Calculated properties

Hf3Ru2Pd (space group P4/mmm), (110) surface, 9.0 Å film by rev-vdW-DF2 (remark: doubtful: it includes the strain energy of another functional's geometry) => surface energy 2.16 J m⁻²
tetragonal CaLa9Y2 (space group P4/mmm) by r2SCAN+SOC => density of states N(E) averaged over approximately EF ± 0.4 eV 1.468 states/eV per atom
cubic HoOH (space group F-43m), N-on-O substitution (NO), N doping level: 12.5% by GGA-PBEsol => cell length a 5.201 Å, average bond length at the dopant site (4 nearest neighbors) 2.228 Å, change in average atomic volume -0.701 %
cubic Ta3Pd (space group Pm-3n) by MACE-MPA-0 (machine-learned potential) => GH 72.50 GPa, E_Hill 195.3 GPa, c11 354.1 GPa, c12 142.4 GPa, c44 56.03 GPa, largest normal-mode wavenumber at the simulation cell's Brillouin-zone center 123.2 cm-1
cubic Sc4Rh7Ge6 (space group Im-3m), Hf-on-Sc substitution (HfSc), 1 out of 8 by r2SCAN+D3(BJ)+SOC => substitution energy E_sub 0.39 eV
monoclinic ordered Hg0.5Zn0.5Se0.25Te0.75 (space group Pm) by r²SCAN => cell length a 7.639 Å, length of lattice vector b 4.403 Å, unit-cell parameter c 14.66 Å
monoclinic Cd5ZnS5Te (space group Cm) by MACE-MPA-0 (machine-learned potential) => bulk modulus 47 GPa
Mn2Hf3S8 (space group C2/m) by r²SCAN => me* 0.67 m₀
rhombohedral Nb3Mo3AgAl (space group R3), Re-on-Mo substitution (ReMo), Re doping level: 8.33% by r²SCAN => cell length a 7.211 Å, unit-cell parameter c 8.778 Å, average bond length at the dopant site (14 nearest neighbors) 2.941 Å, change in average atomic volume -0.412 %
monoclinic TiGeO4(110) surface (space group C2/m), film 7.0 angstroms in thickness by HSE => calculated lowest direct bandgap 4.636 eV
shcherbinaite (V2O5) by PET-OMat-S (machine-learned potential) (remark: doubtful: it relaxed to a cell whose proportions differ from the given one's by over 8%) => mean atomic volume 14.2 A^3/atom; vs experimental value: volume = 12.80 Å³/atom (292 K, diffraction)
orthorhombic CuCoNiO4 (space group Imma), neutral Co vacancy (VCo), 28-atom supercell by GGA-PBEsol => largest local spin magnetic moment μ_spin 0.554 μB